First-principles data

1. monoclinic ZrTi₃Si₃Ge (space group Pm): PBEsol ρ_calc 5.242 g/cm3, mean NN distance 2.509 Å, lattice parameter along the a axis 5.092 Å, b 3.641 Å, unit cell dimension c 7.147 Å, conventional unit-cell parameter β 110.5 °
2. cubic copper (Cu) (space group Fd-3m): PBE ρ_calc 8.216 g/cm3, mean NN distance 2.526 Å, lattice parameter along the a axis 6.755 Å, smallest separation between any copper atom and another atom 2.388 Å; vs experimental value: Cu (fc cubic, Fm-3m): density = 8.96 g/cm³ (293 K)
3. cubic Au₆AsPO₈ (space group P23): PBEsol ρ_calc 10.50 g/cm3, mean NN distance 1.904 Å, lattice parameter along the a axis 6.073 Å, ⟨dNN⟩ (Au site, 4-fold coordination) 2.357 Å
4. Sr2RuSnO6 (space group P4/mcc): PBEsol ρ_calc 6.446 g/cm3, mean NN distance 2.110 Å, lattice parameter along the a axis 5.608 Å, unit cell dimension c 8.043 Å
5. Ta3NbC4 (space group C2/c): PBE ρ_calc 12.63 g/cm3, mean NN distance 2.235 Å, lattice parameter along the a axis 10.98 Å, b 6.335 Å, unit cell dimension c 5.486 Å, conventional unit-cell parameter β 109.5 °
6. orthorhombic ordered Ta₁.₅Nb₀.₅S₅ (space group Pmm2): PBEsol ρ_calc 4.732 g/cm3, mean NN distance 2.349 Å, lattice parameter along the a axis 4.721 Å, b 4.808 Å, unit cell dimension c 14.78 Å, average first-shell bond length around the S site 2.409 Å
7. ZrS2 (space group P42/nmc): PBE ρ_calc 4.130 g/cm3, mean NN distance 2.555 Å, lattice parameter along the a axis 4.417 Å, unit cell dimension c 6.404 Å, ⟨dNN⟩ (S site, 2-fold coordination) 2.555 Å; vs experimental value: ZrS2 (C6 (CdI2 type), P-3m1): density = 3.87 g/cm³ (298 K)
8. L10 NiPt: PBEsol ρ_calc 16.51 g/cm3, mean NN distance 2.561 Å, lattice parameter along the a axis 3.086 Å, unit cell dimension c 2.681 Å, ⟨dNN⟩ (Pt site, 8-fold coordination) 2.561 Å
9. tetragonal La₂CoIn₈ (space group P4/mmm): r²SCAN ρ_calc 7.654 g/cm3, mean NN distance 3.049 Å, lattice parameter along the a axis 4.678 Å, unit cell dimension c 12.44 Å, ⟨dNN⟩ (Co site, 8-fold coordination) 2.738 Å
10. LaRuFe2O6 (space group R3): PBE (remark: doubtful) ρ_calc 6.314 g/cm3, mean NN distance 2.000 Å, lattice parameter along the a axis 5.348 Å, unit cell dimension c 14.26 Å, ⟨dNN⟩ (La site, 6-fold coordination) 2.488 Å
11. trigonal ZrTi₂S₄Se₂ (space group P3m1): PBE+D3(BJ) ρ_calc 4.358 g/cm3, mean NN distance 2.489 Å, lattice parameter along the a axis 3.491 Å, unit cell dimension c 17.08 Å, ⟨dNN⟩ (Ti site, 6-fold coordination) 2.467 Å
12. trigonal Ge₃C (space group P-3m1): PBEsol ρ_calc 5.457 g/cm3, mean NN distance 2.103 Å, lattice parameter along the a axis 3.628 Å, unit cell dimension c 12.27 Å, ⟨dNN⟩ (C site, 4-fold coordination) 2.029 Å
13. orthorhombic ScInAl₂N₄ (space group Cmmm): PBEsol ρ_calc 5.418 g/cm3, mean NN distance 2.162 Å
14. tetragonal LuBi₂O₄Cl (space group P4/mmm): PBE ρ_calc 8.459 g/cm3, mean NN distance 2.407 Å, lattice parameter along the a axis 3.873 Å, unit cell dimension c 9.062 Å, ⟨dNN⟩ (Lu site, 8-fold coordination) 2.366 Å; vs experimental value: a = 3.823, c = 8.856 Å (diffraction)
15. ZrNb3O8 (space group Cm): PBE ρ_calc 4.862 g/cm3, mean NN distance 1.961 Å, lattice parameter along the a axis 12.66 Å, b 4.024 Å, unit cell dimension c 6.954 Å, conventional unit-cell parameter β 106.2 °
16. cubic chromium nitride: PBEsol (remark: not the ground state) ρ_calc 6.588 g/cm3, mean NN distance 2.026 Å, lattice parameter along the a axis 4.052 Å, ⟨dNN⟩ (Cr site, 6-fold coordination) 2.026 Å; vs experimental value: density = 6.1 g/cm³ (B1, X-ray density), a = 4.15 Å (cubic, 298 K)